DFT results

Compound; Space group; Case; Functional; Remark; Result; measured
SnGa₂ZnN₄; No. 121; -; DFT (r2SCAN); -; "softest optical mode frequency at q = 0 (negative if unstable) 165.3 cm⁻¹; average κL at 300 K 72.68 W/m-K; κL perpendicular to c at 300 K 74.03 W/m-K; phonon thermal conductivity along the c-axis at 300 K 69.96 W/m-K; orientation-averaged phonon thermal conductivity at 300 K for isotopically pure material 85.03 W/m-K"; -
Cu₂AgPS₄; No. 31; -; PBEsol+D3; -; volume per atom 17.5 Å³/atom; -
RbLiCdO2; P3m1; -; RPA@r2SCAN; -; ΔHf -1.47 eV/atom; -
Ga₂Ni₂RuCuTa₂; No. 21; -; hybrid DFT (HSE06); without LO-TO splitting; ω_max(Γ) 247 cm⁻¹; -
CaSrO₄; No. 5; (001) biaxial strain, ε = -3%; PBE0; -; calculated minimum direct band gap 6.331 eV; -
Pd; -; -; BLYP; -; volume per atom 16.3 Å³/atom; volume 14.75 Å³/atom (diffraction)
Rh₄Zr₄As₃P; No. 215; -; DFT (r2SCAN); -; "harmonic average of the effective mass of holes over crystal directions 0.338 m_0; Γ-point frequency of the computational cell's topmost phonon branch 277.2 cm⁻¹; ZrRhAs–ZrRhP mixing energy (F4̄3m endmembers as reference) 3.220 meV/atom"; -
TiTe₂; No. 186; -; optPBE-vdW; without LO-TO splitting; ω_max(Γ) 260 cm⁻¹; -